Computed values

compound, symmetry, system, functional, remark, result, expt.
TaV7, I4/mmm, +1.5% [001]/[100] shear strain, HSE06, "doubtful: the k-mesh, or the interpolation on it, may be too coarse", energy relative to the unstrained structure -0.565 meV per atom; stress in shear -0.550 GPa, -
Fe3Pt2Pd3, P-4m2, "+4.5% equibiaxial strain in (001), other strain components zero", r2SCAN, -, electronic density of states near the Fermi level (within about 0.2 eV) 0.701 states/eV per atom; spin polarization P close to the Fermi level -54.61 %; maximum spin magnetic moment on a single atom 3.373 Bohr magnetons, -
HfTi2Si3, C2/c, -, LDA, doubtful: it includes the strain energy of another functional's geometry, formation energy from the elements -0.84 eV per atom, -
RbAlSe2O8, P-3m1, -, mBJ, -, conduction-band effective mass 0.61 m0, -
Sr2AgCuS2F2, P-4m2, -, HSE06, -, theoretical lowest direct band-gap energy E_dir 2.483 eV; 50th-percentile optical transition energy 7.363 eV, -
CsYHgSe3, Cmcm, +1.5% uniaxial deformation along [010], evGW0@r2SCAN, -, theoretical lowest direct band-gap energy E_dir 2.689 eV, "unstrained CsYHgSe3 (orthorhombic, Cmcm): band gap 2.54 eV (single crystal, (001) face, measured on (001) crystal face)"
CdSnZn2O4, Imm2, on the lattice of MgSnZn2O4, rev-vdW-DF2, -, avg. NN distance r_NN 2.055 angstrom; Cd-site bond length averaged over the 4 nearest neighbours 2.244 angstrom, -
Sc5Co4Pb, P4/mmm, -, r2SCAN, doubtful, V/N 17.4 A^3/atom, -
carbon disulfide, Pbcn, under 1.5 GPa, r2SCAN+D3(BJ), -, hole conductivity effective mass (directional harmonic mean) 0.942 m0, -
Cd4MgS4Te, Imm2, -, r2SCAN, -, V/N 26.6 A^3/atom, -
cadmium oxide, Fm-3m, -0.8% equibiaxial strain in (001), optB86b-vdW, -, V/N 13.2 A^3/atom, unstrained CdO (Fm-3m): volume 12.94 Å³/atom (diffraction)
BaMg2Si2O7, C2/c, +4.5% equibiaxial strain in (001), r2SCAN, without LO-TO splitting, highest Γ-point phonon frequency 1055 cm^-1, -
UCu5, F-43m, -, PBEsol, -, V/N 13.7 A^3/atom, -
Al7As3Bi4, R3m, -, r2SCAN, -, formation energy from the elements -0.20 eV per atom, -
CoB, P-6m2, -, mTASK, -, electronic density of states near the Fermi level (within about 0.2 eV) 0.347 states/eV per atom; mean Fermi velocity ⟨v_F⟩ 2.454 10⁵ m/s, -
K2HfHF5, Amm2, at 4 GPa, HSE06, -, strong-absorption onset (α = 10 μm⁻¹) 7.004 eV; optical reflectivity at a wavelength of 589 nm 4.809 %; refractive index at 589 nm 1.562; 589 nm extinction coefficient 0.000; refractive index at 193 nm 1.789; 193 nm extinction coefficient 0.000, -
2H beta-gallium selenide, -, -0.5% uniaxial deformation along [0001], LDA, -, strong-absorption onset (α = 10 μm⁻¹) 2.641 eV; optical reflectivity at a wavelength of 589 nm 29.28 %; refractive index at 589 nm 3.353; 589 nm extinction coefficient 0.134; refractive index at 193 nm 2.163; 193 nm extinction coefficient 2.294, "unstrained GaSe (phase not stated): refractive index 3 (at 514 nm, coarsely rounded value)"
YFeB, P4/nmm, -, PET-OMat-S (machine-learned potential), without LO-TO splitting, highest Γ-point phonon frequency 530 cm^-1, -
ZnGd3O, R-3m, -, r2SCAN, -, V/N 21.7 A^3/atom, -
TaHf2S4Se2, P3m1, -, HSE06+D3(BJ), -, electronic density of states near the Fermi level (within about 0.2 eV) 0.232 states/eV per atom, -
Ga5AlP4Sb2, P3m1, -, PET-OMAD-S (machine-learned potential), -, elastic tensor component C44 27.40 GPa; Poisson's ratio ν_H in the Hill approximation 0.291; empirically estimated Vickers hardness 4.786 GPa; longitudinal wave velocity of the polycrystalline aggregate 4.876 km s⁻¹; v_t (polycrystal) 2.646 km s⁻¹; θ_D from elastic constants 310.4 K, -
trigonal barium disilicide, P-3m1, "+1.5% equibiaxial strain in (11-20), other strain components zero", N12-SX, -, theoretical E_gap 0.00 eV, unstrained BaSi2 (Pnma): band gap 1.3 eV
Ta2Mo5Co, Pmmm, constrained to the W2Mo5Co lattice, HISS, -, theoretical E_gap 0.00 eV, -
SrGe3Te4, Pm, -, r2SCAN-L, -, formation energy from the elements -0.49 eV per atom, -
InGaAl10N10As2, P1, -, rMS-RPBEl, -, electronic density of states near the Fermi level (within about 0.4 eV) 0.037 states/eV per atom, -
monoclinic hafnium oxide, -, -1.5% equibiaxial strain in (001), LDA, -, conduction-band effective mass 1.20 m0, -
Pt5CuP, P4/mmm, -1.2% uniaxial deformation along [100], LAK, -, electronic density of states near the Fermi level (within about 0.2 eV) 0.697 states/eV per atom, -
Co2Pt3Cu2, R3m, -, EAM (force field), -, K_0 184 GPa, -
Ca2Ti2As2OCl2, I4/mmm, "+1.5% biaxial strain in the (001) plane, other dimensions held", HSE06, -, maximum spin magnetic moment on a single atom 0.890 Bohr magnetons, -
ScAgTiSe4, Imma, -, PBEsol, -, formation energy from the elements -1.08 eV per atom, -
CaPt2GaPb, P4/nmm, -, PET-MAD-S 1.6 (machine-learned potential), -, V/N 21.3 A^3/atom, -
PtZn, Pmmn, -, HSE06, -, electronic density of states near the Fermi level (within about 0.2 eV) 0.264 states/eV per atom; mean Fermi velocity ⟨v_F⟩ 9.871 10⁵ m/s; G_Hill 51.84 GPa; E_Hill 140.9 GPa; Poisson's ratio ν_H in the Hill approximation 0.359; longitudinal wave velocity of the polycrystalline aggregate 3.999 km s⁻¹, -